First-principles data

compound & space group & case & theory & remark & ΔH$_{f}$ [eV atom⁻¹] & observed \\
\hline
In$_{3}$AgAu$_{3}$Sb$_{2}$ & I$\bar{4}$m2 & - & PET-OMAD-S (machine-learned potential) & - & -0.10 & - \\
Co3CuNi2 & P3m1 & - & MACE-MPA-0 (machine-learned potential) & - & 0.03 & - \\
Mg2SeTe & Cm & Cm order & r2SCAN & - & -1.24 & - \\
GaLi$_{8}$ & I4/mmm & - & PBEsol & - & -0.09 & - \\
HgLiCsTe$_{2}$ & I$\bar{4}$m2 & - & PBEsol & - & -0.79 & - \\
Sc2MnRu3 & P-3m1 & - & PET-OMat-S (machine-learned potential) & - & -0.30 & - \\
Pt3Al & Cmmm & - & RPA@PBEsol & doubtful: it includes the strain energy of another functional's geometry & -0.60 & Pt3Al (P4/mbm): formation enthalpy = -280 kJ/mol (quoted from the de Boer 1988 and Pretorius 1991 compilations) \\
Au$_{4}$Zr & I4/m & - & r²SCAN+SOC & doubtful: it includes the strain energy of another functional's geometry & -0.47 & - \\
Ni$_{4}$PdPt$_{2}$ & C2/m & ferromagnetic order & r2SCAN & doubtful: it includes the strain energy of another functional's geometry & -0.04 & - \\
SnZrHf$_{2}$S$_{8}$ & C2/m & - & rev-vdW-DF2 & - & -1.37 & - \\
GaPdGd & P$\bar{6}$2m & - & r2SCAN & - & -0.87 & - \\
V$_{2}$Zr$_{2}$C$_{3}$N & R$\bar{3}$m & - & vdW-DF2 & - & -0.85 & - \\